{"compound": "perovskite SrVO3", "system": "pressurized to 12 GPa", "method": "r2SCAN meta-GGA", "remark": "doubtful", "volume per atom [Å^3/atom]": 11, "experiment": "SrVO3 (Pm-3m) at ambient pressure: volume = 11.32 Å³/atom (diffraction)"}